Computed values

strontium tin oxide (C2221, orthorhombic), V(Sr) (q = 0) defect (5-fold site), 40-atom simulation cell by GW (G₀W₀@r2SCAN) (remark: doubtful) → calculated widest gap in the density of states around EF 2.657 eV; vs experiment: undoped SrSnO3 (Pnma): optical gap 4.1 eV (roughly, an indirect gap, at an unstated temperature)
Zn2SeTe (P3m1) by MGGAC → calculated widest gap in the density of states around EF 1.687 eV, calculated E_LUMO − E_HOMO 1.687 eV; vs experiment: ZnSe0.5Te0.5 (alloy, F-43m): band gap 2.3 eV
Cd3SeTe2 (Cm), Sb substituting for Te (site 3 of 4), 1 in 12 by DFT-HSE06 → calculated widest gap in the density of states around EF 0.995 eV, calculated E_LUMO − E_HOMO 0.000 eV
K2Li3Br5 (C2/m, monoclinic), V(Br) (q = 0) defect (site 3 of 3), 30-atom simulation cell by DFT-HSE06 (remark: doubtful: the cell's symmetry or starting geometry may have kept it from a lower structure) → calculated widest gap in the density of states around EF 4.606 eV, calculated E_LUMO − E_HOMO 0.430 eV, M_tot per cell 1 Bohr magnetons, largest local magnetic moment (spin contribution) 0.030 Bohr magnetons
Ba2SrCaSe4 (P2/m, monoclinic) by DFT-HSE06 → calculated widest gap in the density of states around EF 2.792 eV, calculated E_LUMO − E_HOMO 2.792 eV
Na2BaMgP2O8 (P-3), Sb substituting for P, 12.5% Sb by DFT-HSE06 → calculated widest gap in the density of states around EF 5.641 eV, calculated E_LUMO − E_HOMO 5.641 eV
cadmoselite (cadmium(II) selenide), Be(Cd) defect, x_Be = 5.56% by GLLB-SC → calculated widest gap in the density of states around EF 1.590 eV, calculated E_LUMO − E_HOMO 1.590 eV; vs experiment: undoped CdSe (hexagonal, P63mc): band gap 1.7 eV
Cd2BiAsO6 (Cmc21, orthorhombic), Li(i) (q = 0) defect, 40-atom simulation cell by DFT-r2SCAN → calculated widest gap in the density of states around EF 2.712 eV, calculated E_LUMO − E_HOMO 0.000 eV
Pb7Se5Te2 (C2/m, monoclinic), V(Te) (q = 0) defect, 42-atom simulation cell by DFT-PBEsol → calculated widest gap in the density of states around EF 0.214 eV, calculated E_LUMO − E_HOMO 0.021 eV
La2STe2 (Cmc21, orthorhombic), Bi(Te) defect (10-fold site), substituted fraction x = 1/12 by DFT-HSE06 → calculated widest gap in the density of states around EF 0.976 eV, calculated E_LUMO − E_HOMO 0.976 eV, M_tot per cell 1 Bohr magnetons, largest local magnetic moment (spin contribution) 0.431 Bohr magnetons
Sr2ScSbO6 (C2/m, monoclinic), V(O) (q = 0) defect (5-fold site), 30-atom simulation cell by DFT-r2SCAN → calculated widest gap in the density of states around EF 3.211 eV, calculated E_LUMO − E_HOMO 3.211 eV
Cs2TeO2F4 (C2/m, monoclinic), Cl(O) defect, substituted fraction x = 1/8 by DFT-PBEsol → calculated widest gap in the density of states around EF 1.809 eV, calculated E_LUMO − E_HOMO 0.398 eV